Q: What does GGA-PBE give for tetragonal IrMgLaSi₂ in I4/mmm?
A: The mean atomic volume is 20.1 A^3/atom.

Q: What does r2SCAN meta-GGA give for FeCuSb in P4/nmm?
A: The mean atomic volume is 15.9 A^3/atom.

Q: What does r²SCAN+U give for tetragonal W₂NaO₆ in P4/mmm?
A: The mean atomic volume is 12.6 A^3/atom.

Q: What does GGA-PBE give for cubic Cs₂SiF₆ in Fm3̄m?
A: The mean atomic volume is 20.9 A^3/atom.
When it is measured, the volume is 19.52 Å³/atom (diffraction).

Q: What does r2SCAN meta-GGA give for cubic PdNaH₃ in Pm3̄m?
A: The mean atomic volume is 9.2 A^3/atom.

Task: estimate the r2SCAN meta-GGA result for Pb(OH)I in Pnma.
Answer: mean atomic volume 22.1 A^3/atom
As measured, it has a volume of 21.56 Å³/atom (diffraction).

Q: What does r2SCAN meta-GGA give for monoclinic V₂Cu₃Rb₂S₈ in C2?
A: The mean atomic volume is 24.3 A^3/atom.

Q: What does r2SCAN meta-GGA give for Mo4CuAs4 in I4/m?
A: The mean atomic volume is 16.5 A^3/atom.

Q: What does r²SCAN+D4 give for triclinic AsCl₂F₇ in P1?
A: The mean atomic volume is 17.8 A^3/atom.

Task: estimate the r2SCAN meta-GGA result for tetragonal Al₂Cr in I4/mmm.
Answer: mean atomic volume 14.1 A^3/atom

Q: What does PBE+U give for rhombohedral MnTlCs₂Cl₆ in R3̄m?
A: The mean atomic volume is 31.8 A^3/atom.

Task: estimate the GGA-PBE result for tetragonal FeY₂ in I4/mcm.
Answer: mean atomic volume 24.0 A^3/atom